Within PBEsol, OsZnSrO4 [I4mm] (P = 3 GPa) is found to have a theoretical band-gap energy of 0.00 eV.
chalcopyrite AGS [I-42d] (I-42d before relaxation) was studied in PW91, where its volume per atom equals 22.1 Å^3/atom. In the lab, it shows a volume of 21.15 Å³/atom (diffraction).
Within PBEsol, baddeleyite-type hafnium dioxide ((001)-plane biaxial strain: -1.2%) (remark: doubtful) is found to have a hole eff. mass (directional harmonic avg.) of 2.886 m_0 and a strain energy of 4.709 meV/atom.
Within r2SCAN, FeNi [R-3m] ((0001)-plane biaxial strain: +1%) is found to have a density of states N(E) averaged over approximately EF ± 0.2 eV of 0.881 states/eV per atom, a mean Fermi velocity ⟨vF⟩ of 3.709 10⁵ m/s, a spin polarization near the Fermi level of -70.18 % and a maximum atom-resolved spin moment of 2.850 μ_B. Measurements on unstrained Fe0.5Ni0.5 (alloy, Fm-3m) find an ordered moment of 2.54 μB (single crystal, for Fe, 300 K, disordered, neutron scattering).
Within PBE, MoZnSr2O6 [I4/m] is found to have a formation enthalpy of -2.47 eV atom⁻¹.
Pt6FeMn [P4/mmm] ((100)-plane biaxial strain: +1.6%) was studied in PET-OMat-S (machine-learned potential), where its strain energy equals 5.073 meV/atom and its mean biaxial stress (tension positive) equals 3.312 GPa.
Hf5CN4 [C2/m] (-1% uniaxial strain along [010]) was studied in PBE, where its density of states N(E) averaged over approximately EF ± 0.2 eV equals 0.277 states/eV per atom, its strain energy equals 1.502 meV/atom and its stress along the uniaxial loading direction (positive for tension) equals -4.035 GPa.
InBSb2 [P3m1] was studied in revPBE (remark: without LO-TO splitting), where its maximum zone-center phonon frequency (no LO-TO splitting) equals 491 cm^-1.
Within PBE+U, EuHgCl4 [I41/a] is found to have a theoretical k-mesh bandgap (can be wider than the actual bandgap, values under 0.1 eV given as 0) of 0.94 eV.
Bi6TeSe5 [P3m1] (-1.5% biaxial strain in the (0001) plane) was studied in PET-OMAD-S+D3(BJ) (machine-learned potential), where its strain energy equals 1.820 meV/atom and its mean biaxial stress (tension positive) equals -0.714 GPa.
Within PBE, PbZrSr2O6 [P4/mmm] (remark: without LO-TO splitting) is found to have a maximum zone-center phonon frequency (no LO-TO splitting) of 748 cm^-1.
Si3Ge5 [Cm] was studied in r2SCAN (remark: doubtful: it includes the strain energy of another functional's geometry), where its formation enthalpy equals 0.03 eV atom⁻¹.
LiVS2 (lithium vanadium disulfide) [C2/m] was studied in PBEsol, where its density of states N(E) averaged over approximately EF ± 0.4 eV equals 0.557 states/eV per atom and its maximum atom-resolved spin moment equals 1.031 μ_B.
Ga2YLaO6 [P-3m1] was studied in PBE, where its modulus of rigidity (Hill average) equals 56.63 GPa, its isotropic Young's modulus in the Voigt–Reuss–Hill (VRH) scheme equals 150.5 GPa, its elastic tensor component C11 equals 193.4 GPa, its elastic tensor component C12 equals 103.3 GPa and its elastic tensor component C13 equals 130.0 GPa.
CaB6 [Pm-3m] (-0.75% uniaxial strain along [001]) was studied in PBE, where its volume per atom equals 10.1 Å^3/atom. In the lab, unstrained CaB6 (Pm-3m) shows a volume of 10.21 Å³/atom (diffraction).
Within PBEsol+SOC, ZrV [Pm-3m] is found to have a theoretical band-gap energy of 0.00 eV.
ReSSe [P6_3mc] (P = 1 GPa) was studied in rev-vdW-DF2, where its volumetric strain equals -1.942 %.
PdIrSi2 [Pmn2_1] ((001)-plane biaxial strain: -1.5%) was studied in PBEsol, where its density of states N(E) averaged over approximately EF ± 0.2 eV equals 0.184 states/eV per atom, its strain energy equals 7.413 meV/atom and its mean biaxial stress (tension positive) equals -5.492 GPa.
chalcopyrite ZnGeP2 [I-42d] (+1.5% uniaxial strain along [001]) was studied in PBEsol, where its hole eff. mass (directional harmonic avg.) equals 0.187 m_0, its strain energy equals 1.254 meV/atom and its stress along the uniaxial loading direction (positive for tension) equals 1.410 GPa. In the lab, unstrained ZnGeP2 (chalcopyrite, I-42d) shows a hole mass of 0.5 m_e.
Al5As2Sb3 [I-4m2] ((001)-plane biaxial strain: +0.5%) was studied in WC, where its theoretical smallest direct gap equals 0.697 eV.
YScInN3 [P3m1] was studied in SevenNet-l3i5 (machine-learned potential), where its bulk modulus B equals 180 GPa.
Within SevenNet-0 (machine-learned potential), Al2In3BN6 [Cm] is found to have a formation enthalpy of -0.38 eV atom⁻¹.
MgS (magnesium sulphide) [P3m1] ((0001)-plane biaxial strain: -1%) was studied in PBEsol+D3(BJ), where its strain energy equals 1.305 meV/atom and its mean biaxial stress (tension positive) equals -0.950 GPa.
Si3N4 [P63/m] (at 20 GPa, started as P63) was studied in r2SCAN (remark: doubtful: it includes the strain energy of another functional's geometry), where its enthalpy relative to the I-43d phase equals -0.300 meV/atom.
TiHf3O8 [P4/mmm] was studied in PBE, where its lattice constant a equals 3.550 Å, its lattice constant c equals 10.04 Å, its crystal density equals 9.337 g/cc and its average nearest-neighbor distance equals 2.167 Å.
Within PBE, a sheet of PbSe (+1.2% biaxial strain in its plane) is found to have an E_vac − E_CBM of 3.30 eV.
CaC2-type strontium dicarbide was studied in GW (G₀W₀@PBE), where its theoretical smallest direct gap equals 4.470 eV.
HgCd5Te6 [C2/m] (P = 1 GPa) was studied in PBE (remark: doubtful), where its density of states N(E) averaged over approximately EF ± 0.4 eV equals 0.243 states/eV per atom.
PtNi4Ge3 [Pm] (with the lattice vectors of Ni4SiGe3) was studied in LDA, where its average nearest-neighbor distance equals 2.334 Å and its ⟨dNN⟩ (Pt site, 6-fold coordination) equals 2.488 Å.
3C-carborundum ((111)-plane biaxial strain: -1%) was studied in PBEsol, where its strain energy equals 3.959 meV/atom and its mean biaxial stress (tension positive) equals -6.170 GPa.
Within PBEsol+D3(BJ), Ba2Sb2O5 [P2_1/c] ((001)-plane biaxial strain: +2%) is found to have a theoretical smallest direct gap of 1.666 eV.
LiTaS2 [P6_3/mmc] was studied in HSE06, where its theoretical band-gap energy equals 0.60 eV.